First-principles data

optB88-vdW predicts that Ga₂CdNb (space group P4/mmm) has a cell volume per atom of 17.7 Å³ per atom.
DFT (PBEsol) predicts that kesterite SnZnCu₂S₄ (biaxially strained by +1.2% in the (001) plane) has a cell volume per atom of 19.6 Å³ per atom. Experiment gives unstrained SnZnCu2S4 (I-4) a volume of 20.02 Å³/atom (293 K, diffraction).
r2SCAN meta-GGA predicts that ZnMg₂O₃ (space group P4/nmm) (uniaxially strained by +1.5% along [100]) has a cell volume per atom of 9.5 Å³ per atom.
DFT-LDA predicts that Zr2VFe3 (space group R-3m) (remark: doubtful: it relaxed to a cell whose proportions differ from the given one's by over 8%) has a cell volume per atom of 13.5 Å³ per atom.